Computed values

## Ag2AlBS4(103) slab (I-4)
r²SCAN results
surface energy: 0.6 J/m²

## CrGeSbO6 (P4_2nm), start: r²SCAN
G₀W₀@r2SCAN results
band gap by G0W0 from r2SCAN: 3.37 eV
least direct gap within one spin by G0W0 from r2SCAN: 3.37 eV
splitting of the conduction edge between the spins by G0W0 from r2SCAN: 0.00 eV
splitting of the valence edge between the spins by G0W0 from r2SCAN: 0.00 eV

## Ca2AlCrO5(110) slab (Ima2)
r²SCAN results
remark: may be polar
surface energy: 1.9 J/m²

## Ag2HgSiSeS3 (Cm)
DD-r2SCANH with spin-orbit coupling results
calculated band gap: 1.5 eV

## Li4B2O5 (C2/c)
r2SCAN+rVV10 results
formation energy: -2.5 eV per atom

## monoclinic Cu2GeS3 (Cc)
HSE results
calculated least direct gap: 1.24 eV
measured: band gap = 1.59 eV (exciton photoluminescence)

## AgCr5S8 (P2_1/m)
r²SCAN results
remark: the magnetic order is undecided
magnetic moment: 0.0 μB per atom

## cubic CsK2Sb
r2SCAN+rVV10 results
formation energy: -0.6 eV per atom

## Bi5Ir2O12 (C2/m)
r²SCAN results
largest atomic moment: 0.25 μB
magnetisation: 0.00 T
size of the spin polarisation at Fermi level: 0.00 %
lead of parallel spins over the best other order: -6 meV per magnetic atom

## CuGa3As2Te2 (P-4m2)
HSE06+D3 results
formation energy: -0.4 eV per atom

## Fe5(PO4)4 (P-1)
the RPA on the spins' coupling (on r2SCAN+U's orbitals) results
remark: too small to rank the orders
lead of parallel spins by the RPA: -5 meV per magnetic atom

## CoIr5(151) slab (Cmmm)
r²SCAN results
surface energy: 2.8 J/m²

## Ca2NiOsO6 (P2_1/c)
r²SCAN results
largest atomic moment: 1.58 μB
magnetisation: 0.00 T
size of the spin polarisation at Fermi level: 100 %
lead of parallel spins over the best other order: -60 meV per magnetic atom
measured: saturation moment per atom = 0.048 μB (powder, 5 K, SQUID hysteresis loop to 5 T)

## Mn2V3O8 (C2/m)
HSE results
magnetic moment: 0.0 μB per atom

## Zr5TiN6(11-22) slab (P6_3/mcm)
r²SCAN results
work function: 3.6 eV

## YCuAl(20-21) slab (P-62m)
r²SCAN results
surface energy: 1.4 J/m²

## LiCdPS4 (I-4)
r²SCAN results
density: 2.80 g/cm³
energy above competing phases: -3 meV/atom
cohesive energy: 3.30 eV/atom

## ScP5 (P2_1/m)
AFQMC on cohesion (with the RPA's size correction) results
cohesive energy by AFQMC: 4.10 eV per atom
share of the cohesive energy that comes from correlation: 56 %

## Ti3NiAl2C (Fd-3m)
PBEsol+DMFT at 600 K with a fixed double counting, paramagnetic results
paramagnet's gap by DMFT: 0.0 eV
mass enhancement by DMFT: 1.17
electronic heat capacity coefficient γ by DMFT, per formula unit: 19.3 mJ/(mol K²)
instantaneous local moment by DMFT: 1.593 μB
lasting local moment by DMFT: 0.14 μB

## AlVO4-type AlPO4 (P-1)
diffusion Monte Carlo on cohesion (with LDA's fixed nodes, against r2SCAN) results
correction by diffusion Monte Carlo to the cohesive energy: 0.03 eV per atom

## Mg2Ni2H5(102) slab (P4/mmm), spin-unpolarized
GGA-PBEsol results
work function: 4.0 eV

## CaMn6GaGe5 (P-6m2)
r²SCAN results
magnetic moment: 0.0 μB per atom

## Ba3Mo2O8 (C2/c)
HSE results
calculated band gap: 2.0 eV

## Fe6CoGe (P4/mmm)
r²SCAN results
volume: 12 Å³ per atom